Simulation summary

When P4SeS in P-1 is calculated with r²SCAN+rVV10, the V/N is 20.5 Å^3/atom.
When α-ThSi2-type LaSi2 is calculated with hybrid DFT (HSE06), the V/N is 21.7 Å^3/atom.
When unstrained Hf3N4 (I-43d) is measured, the volume is 10.75 Å³/atom (diffraction). We ran DFT (PBEsol) on Hf3N4 in C2/m ((001) in-plane biaxial strain of -0.75%) and found that its V/N is 12.8 Å^3/atom.
When AlSiP in R3m ((11-20) in-plane biaxial strain of +1.5%) is calculated with PET-MAD-S 1.6 (machine-learned potential), the V/N is 21.0 Å^3/atom.
We ran hybrid DFT (HSE06) on Pt7PdGe2 in Cm and found that its V/N is 15.9 Å^3/atom.
When Zn5S3Te2 in C2 is calculated with SOGGA11, the V/N is 23.4 Å^3/atom.
We ran DFT (LDA) on SnBaTe2 in R-3m and found that its V/N is 36.0 Å^3/atom.
We ran DFT (r2SCAN) on β-HfBaP2O8 ((0001) in-plane biaxial strain of -0.75%) and found that its V/N is 14.9 Å^3/atom.